rhombohedral ordered CoGa₀.₇₅Al₀.₂₅ (space group No. 166), at 3 GPa
functional: HSEsol
volume: 11 Å³/atom

orthorhombic Lu₂Cu₂SrPbS₆ (space group No. 38), uniaxial strain ε = -1.5% along [100]
functional: MACE-MPA-0 (machine-learned potential)
volume: 21 Å³/atom

trigonal Ti₂WPt₃ (space group No. 156)
functional: MACE-MPA-0 (machine-learned potential)
volume: 16 Å³/atom

orthorhombic Ag₂AsOF₅ (space group No. 44), biaxially strained by +2% in the (001) plane
functional: SevenNet-l3i5 (machine-learned potential)
volume: 19 Å³/atom

cubic Y₃Fe₅O₁₂ (space group No. 230)
functional: SevenNet-0 (machine-learned potential)
volume: 12 Å³/atom
expt.: volume 11.85 Å³/atom (diffraction)

cubic ordered RbCd₀.₅Zn₀.₅F₃ (space group No. 225)
functional: optB88-vdW
volume: 16 Å³/atom

monoclinic Li₂BeSiTe₄ (space group No. 5)
functional: r2SCAN meta-GGA
volume: 28 Å³/atom

cubic Ba₂UMnS₆ (space group No. 225), uniaxial strain ε = +1.5% along [110]
functional: r2SCAN meta-GGA
volume: 25 Å³/atom

tetragonal NaLiRaSnSe₄ (space group No. 82)
functional: GGA-PBEsol
volume: 28 Å³/atom

rhombohedral Fe₃CoS₆ (space group No. 148)
functional: GGA-PBEsol
volume: 14 Å³/atom

orthorhombic C₂H₆Cl₅SeTa (space group No. 36), biaxially strained by -1% in the (001) plane
functional: HSE06+D3
volume: 18 Å³/atom

cubic AgBC₄N₄ (space group No. 215)
functional: HSE06 hybrid DFT
volume: 19 Å³/atom

rhombohedral Nb₅C₄N (space group No. 166), at 10 GPa
functional: r2SCAN+SOC
volume: 11 Å³/atom

cubic Xe (space group No. 229)
functional: HSE06+D3
remark: doubtful: the cell may not be fully relaxed
volume: 73 Å³/atom

Hf4Ru2NiGa (space group R-3m)
functional: GGA-PBEsol
volume: 17 Å³/atom

FeB-type ZrGe, at 8 GPa
functional: optB86b-vdW
volume: 18 Å³/atom

triclinic ordered Cu₂Zn₀.₅Cd₀.₅SiS₂Se₂ (space group No. 1), uniaxial strain ε = +0.5% along [010]
functional: GGA-PBEsol
volume: 20 Å³/atom

tetragonal Bi₂O₂Se (space group No. 139)
functional: vdW-DF-cx
volume: 19 Å³/atom
expt.: volume 18.49 Å³/atom (diffraction)

tetragonal ordered Sr₀.₅Ca₀.₅HfO₃ (space group No. 123)
functional: r2SCAN meta-GGA
volume: 14 Å³/atom

rhombohedral Ga₇P₂As₄Sb (space group No. 160)
functional: r2SCAN meta-GGA
volume: 23 Å³/atom

orthorhombic Pb₃MgHg₂Te₆ (space group No. 65), at 4 GPa
functional: r2SCAN meta-GGA
volume: 29 Å³/atom

SnGeBi4Te8 (space group Cm)
functional: MACE-MPA-0+D3(BJ) (machine-learned potential)
volume: 33 Å³/atom

tetragonal FeNi₆Ge (space group No. 123), uniaxial strain ε = +1.6% along [001]
functional: MACE-MPA-0 (machine-learned potential)
volume: 11 Å³/atom

tetragonal Mo₂VSi₂ (space group No. 127)
functional: GGA-PBEsol
volume: 14 Å³/atom